[r2SCAN] NiPd6Au in P4/mmm: volume = 14.8 Å³/atom
[r2SCAN+U] CoBe2BaF8 in #12: volume = 13.6 Å³/atom
[r2SCAN] Ta2Mo5 in R-3m: volume = 16.2 Å³/atom
[r2SCAN] Rb2Mo3O12Se in #173: volume = 15.5 Å³/atom
[r2SCAN+rVV10] Mg3GeTe4 in #121: volume = 34.4 Å³/atom
[r2SCAN] Al3Na4Ge3O12Cl in #218: volume = 16.0 Å³/atom; vs experimental value: volume = 16.08 Å³/atom (diffraction)
[r2SCAN+U+rVV10] GaMnIBr4 in #2: volume = 32.2 Å³/atom
[r2SCAN+rVV10] AgKCsSb in #11: volume = 36.8 Å³/atom
[r2SCAN] Ge2ClF4 in #1: volume = 18.8 Å³/atom
[r2SCAN] Sn6Co6Sc in #191: volume = 16.3 Å³/atom
[r2SCAN] CaPbGa4O8 in Imm2: volume = 13.6 Å³/atom
[r2SCAN+rVV10] C17H12F12N12 in #82: volume = 10.2 Å³/atom
[r2SCAN] V2WGe6 in C222: volume = 14.7 Å³/atom
[r2SCAN] Zn3MgCa3 in #11: volume = 27.2 Å³/atom
[r2SCAN] Y2MgPd in P4/mmm: volume = 24.4 Å³/atom
[r2SCAN+rVV10] Ag2KCl3 in #63: volume = 27.7 Å³/atom